First-principles data

[r2SCAN] RuSc2Mg3 in P4/mmm: lattice constant a = 3.239 Å, lattice constant c = 11.98 Å, density = 3.488 g/cm³, mean distance to the nearest neighbour = 2.929 Å
[HSE06] Ga2AgAsTe2 in I-4m2: lattice constant a = 4.197 Å, lattice constant c = 19.11 Å, density = 5.698 g/cm³, mean distance to the nearest neighbour = 2.593 Å, mean distance from Ag to its 4 nearest neighbours = 2.777 Å
[r2SCAN] IrRh2 in Immm: lattice constant a = 2.697 Å, lattice constant b = 3.816 Å, lattice constant c = 8.080 Å, density = 15.89 g/cm³, mean distance to the nearest neighbour = 2.673 Å
[HSE06] AlNi2Hf2Sb in I-42d: lattice constant a = 5.980 Å, lattice constant c = 11.97 Å, density = 9.673 g/cm³, mean distance to the nearest neighbour = 2.555 Å, mean distance from Al to its 4 nearest neighbours = 2.583 Å
[r2SCAN] CuCaO2 in P4/mmm: lattice constant a = 3.833 Å, lattice constant c = 3.164 Å, density = 4.844 g/cm³, mean distance to the nearest neighbour = 2.059 Å, shortest distance from O to its first shell of neighbours = 1.917 Å, longest distance from O to its first shell of neighbours = 1.917 Å [experiment: a = 3.85, c = 3.16 Å (tetragonal)]
[r2SCAN] IrV6Ge in Pm-3: lattice constant a = 4.748 Å, density = 8.853 g/cm³, mean distance to the nearest neighbour = 2.426 Å
[r2SCAN] Ga4BAs5 in I-4: lattice constant a = 8.658 Å, lattice constant c = 5.499 Å, density = 5.352 g/cm³, mean distance to the nearest neighbour = 2.272 Å
[r2SCAN] InCuAgY in Imm2: lattice constant a = 4.798 Å, lattice constant b = 4.802 Å, lattice constant c = 6.792 Å, density = 7.962 g/cm³, mean distance to the nearest neighbour = 2.939 Å, mean distance from Ag to its 8 nearest neighbours = 2.940 Å
[r2SCAN] Na2GaI3 in Immm: lattice constant a = 4.603 Å, lattice constant b = 6.519 Å, lattice constant c = 13.86 Å, density = 3.963 g/cm³, mean distance to the nearest neighbour = 3.236 Å
[r2SCAN+rVV10] SnGe3S4 in Pm, biaxial ε_∥ = +2.4%, (001) plane: lattice constant a = 4.538 Å, lattice constant b = 3.783 Å, lattice constant c = 10.55 Å, density = 4.263 g/cm³, mean distance to the nearest neighbour = 2.457 Å, shortest distance from Sn to its first shell of neighbours = 2.619 Å
[HSE06] AgScTe2 in R3m: lattice constant a = 4.253 Å, lattice constant c = 22.46 Å, density = 5.778 g/cm³, mean distance to the nearest neighbour = 2.806 Å
[HSE06] Li2CdSnS3Se in Cm: lattice constant a = 8.133 Å, lattice constant b = 8.064 Å, lattice constant c = 7.019 Å, density = 3.707 g/cm³, mean distance to the nearest neighbour = 2.444 Å, β of the conventional cell = 125.2 °
[HSE06+D3] PNO2F6 in C2/m, at 1 GPa (remark: doubtful: two programs disagree under rVV10): lattice constant a = 8.571 Å, shortest distance from N to its first shell of neighbours = 1.122 Å, longest distance from N to its first shell of neighbours = 1.122 Å, change in volume = -4.386 %
[r2SCAN] Cu4Si in I4/m: lattice constant a = 5.629 Å, lattice constant c = 3.647 Å, density = 8.113 g/cm³, mean distance to the nearest neighbour = 2.480 Å, mean distance from Si to its 12 nearest neighbours = 2.533 Å [experiment: Cu4Si (phase not stated): density 7.53 g/cm³]
[r2SCAN] AlAgS2 in P3m1: lattice constant a = 3.517 Å, lattice constant c = 6.853 Å, density = 4.502 g/cm³, mean distance to the nearest neighbour = 2.412 Å [experiment: a = 3.5, c = 6.84 Å (diffraction); AlAgS2 (chalcopyrite, I-42d): density 3.94 g/cm³]
[r2SCAN+D3(BJ)] InGa3Te3Se in P3m1, +1.5% biaxial strain in the (0001) plane: lattice constant a = 4.120 Å, lattice constant c = 16.83 Å, density = 5.274 g/cm³, mean distance to the nearest neighbour = 2.599 Å, shortest distance from Se to its first shell of neighbours = 2.667 Å, longest distance from Se to its first shell of neighbours = 2.667 Å
[r2SCAN] YAgSe2 in C2/m: lattice constant a = 15.57 Å, lattice constant b = 4.190 Å, lattice constant c = 7.217 Å, density = 5.612 g/cm³, mean distance to the nearest neighbour = 2.701 Å, β of the conventional cell = 116.9 ° [experiment: YAgSe2 (orthorhombic, AgErSe2 type, P212121): density 5.79 g/cm³ (X-ray density)]
[r2SCAN] Sc2O in Fddd: lattice constant a = 6.179 Å, lattice constant b = 6.179 Å, lattice constant c = 9.747 Å, density = 3.780 g/cm³, mean distance to the nearest neighbour = 2.191 Å, mean distance from Sc to its 3 nearest neighbours = 2.216 Å
[r2SCAN] MoWSi4 in P4/mmm: lattice constant a = 3.206 Å, lattice constant c = 7.811 Å, density = 8.108 g/cm³, mean distance to the nearest neighbour = 2.588 Å
[r2SCAN] LiInRuH6 in P312: lattice constant a = 4.651 Å, lattice constant c = 4.748 Å, density = 4.272 g/cm³, mean distance to the nearest neighbour = 1.774 Å
[HSE06] Zn3MgSe3Te in P3m1: lattice constant a = 4.155 Å, lattice constant c = 13.61 Å, density = 4.776 g/cm³, mean distance to the nearest neighbour = 2.510 Å, shortest distance from Se to its first shell of neighbours = 2.469 Å, longest distance from Se to its first shell of neighbours = 2.590 Å
[r2SCAN] Zn6S3Se2Te in P-4m2: lattice constant a = 3.971 Å, lattice constant c = 16.74 Å, density = 4.870 g/cm³, mean distance to the nearest neighbour = 2.397 Å
[r2SCAN] In4AsPSb2 in I-4: lattice constant a = 6.285 Å, lattice constant c = 12.51 Å, density = 5.436 g/cm³, mean distance to the nearest neighbour = 2.652 Å, shortest distance from P to its first shell of neighbours = 2.583 Å, longest distance from P to its first shell of neighbours = 2.583 Å
[r2SCAN] InLaSi2 in P-3m1, biaxial ε_∥ = -4.5%, (11-20) plane: lattice constant a = 4.226 Å, lattice constant c = 11.25 Å, density = 5.661 g/cm³, mean distance to the nearest neighbour = 2.640 Å, shortest distance from Si to its first shell of neighbours = 2.386 Å, longest distance from Si to its first shell of neighbours = 3.161 Å
[r2SCAN] Mg2Pb3S5 in R-3m, -2% uniaxial strain along [1-100]: lattice constant a = 3.926 Å, lattice constant c = 50.47 Å, density = 6.059 g/cm³, mean distance to the nearest neighbour = 2.784 Å, shortest distance from S to its first shell of neighbours = 2.638 Å, longest distance from S to its first shell of neighbours = 2.968 Å
[r2SCAN] La2MgGeO6 in R-3: lattice constant a = 5.521 Å, lattice constant c = 13.33 Å, density = 6.663 g/cm³, mean distance to the nearest neighbour = 2.019 Å, shortest distance from O to its first shell of neighbours = 1.894 Å, longest distance from O to its first shell of neighbours = 2.044 Å
[HSE06] K3Na6As2P in Immm, -3% biaxial strain in the (010) plane: lattice constant a = 5.017 Å, lattice constant b = 7.494 Å, lattice constant c = 15.04 Å, density = 2.561 g/cm³, mean distance to the nearest neighbour = 3.107 Å, shortest distance from K to its first shell of neighbours = 3.116 Å
[HSE06+D3] ZrSe2 in R-3m, biaxial ε_∥ = -1.5%, (0001) plane: lattice constant a = 3.720 Å, lattice constant c = 19.59 Å, density = 5.288 g/cm³, mean distance to the nearest neighbour = 2.672 Å, shortest distance from Zr to its first shell of neighbours = 2.672 Å, longest distance from Zr to its first shell of neighbours = 2.672 Å [experiment: unstrained ZrSe2 (P-3m1): density 5.47 g/cm³]
[r2SCAN] InPt2Mg in I4/mmm, biaxial ε_∥ = -1.5%, (001) plane: lattice constant a = 4.120 Å, lattice constant c = 7.653 Å, density = 13.53 g/cm³, mean distance to the nearest neighbour = 2.812 Å, shortest distance from Mg to its first shell of neighbours = 2.812 Å, longest distance from Mg to its first shell of neighbours = 2.913 Å
[r2SCAN] fluorite ThO2, at a pressure of 3 GPa: lattice constant a = 5.575 Å, density = 10.12 g/cm³, mean distance to the nearest neighbour = 2.414 Å, shortest distance from Th to its first shell of neighbours = 2.414 Å, longest distance from Th to its first shell of neighbours = 2.414 Å, change in volume = -1.438 % [experiment: ThO2 (Fm-3m) at ambient pressure: density 9.8 g/cm³; ThO2 (fluorite, Fm-3m) at ambient pressure: a = 5.6 Å (298 K)]
[r2SCAN] SnRh2Ba in R-3m, -0.75% [0001] uniaxial strain: lattice constant a = 4.579 Å, lattice constant c = 16.65 Å, density = 7.612 g/cm³, mean distance to the nearest neighbour = 2.784 Å, shortest distance from Ba to its first shell of neighbours = 3.132 Å, longest distance from Ba to its first shell of neighbours = 3.132 Å
[r2SCAN] antiperovskite Sc3AlC in Pm-3m: lattice constant a = 4.502 Å, density = 3.163 g/cm³, mean distance to the nearest neighbour = 2.438 Å [experiment: a = 4.48 Å (perovskite)]